Calculated properties

At the r2SCAN+D3(BJ) level, C10H8Br2Cl2N2Pd in P-1 (under an applied pressure of 1 GPa) shows a calculated direct band gap of 2.781 eV. At the MN12-SX level, In3ScO6 in R-3 shows a calculated direct band gap of 2.970 eV. According to BEEF-vdW, C11H17NO3 in P1 (under an applied pressure of 2 GPa) has a calculated direct band gap of 4.412 eV. At the DD-RSH-CAM level, barium zirconate in R-3 (in the SrZrO3 lattice) shows a calculated direct band gap of 7.179 eV. In experiments on unstrained BaZrO3 (cubic perovskite, Pm-3m), the smallest direct gap is 4.89 eV (UV-visible transmittance). According to LDA, MgBeO2 in I-42d has a calculated direct band gap of 4.931 eV. According to HSE06@PBE, InCdBr3 in Pnma has a calculated direct band gap of 2.990 eV. According to CAM-B3LYP, Zn3S2Te in P6_3mc has a calculated direct band gap of 3.762 eV. According to HSE06, HgLiFrS2 in I-4m2 has a calculated direct band gap of 2.077 eV and a median photon energy of the optical transitions of 6.962 eV. At the TASK level, ordered Cd0.25Hg0.25Zn0.5Te in Pm ((001) in-plane biaxial strain of -1.2%) shows a calculated direct band gap of 1.411 eV. At the LDA level, ordered Hf1.5Zr0.5Ni2GaSb in C2 (+2.4% axial strain in the [001] direction) shows a calculated direct band gap of 0.457 eV. At the HSE06 level, monoclinic GeAs in C2/m shows a calculated direct band gap of 0.908 eV. When it is measured, the band gap is 0.8 eV (monoclinic layered, single crystal, 77 K, scanning tunnelling spectroscopy). At the HSE06 level, TiBi2CaO6 in R3 shows a calculated direct band gap of 4.144 eV and a median photon energy of the optical transitions of 7.080 eV. At the HSE06 level, Mg6Zn3HgS2Te8 in Cm shows a calculated direct band gap of 1.377 eV. According to TASK, ordered Mg0.4Cd0.4Zn0.2Te in Cm has a calculated direct band gap of 2.917 eV. According to DD-PBE0, Pb4CdSe5 in I4/mmm has a calculated direct band gap of 0.837 eV. According to HSE12, Ga4NP2As in Cm (+1.5% axial strain in the [001] direction) has a calculated direct band gap of 0.600 eV.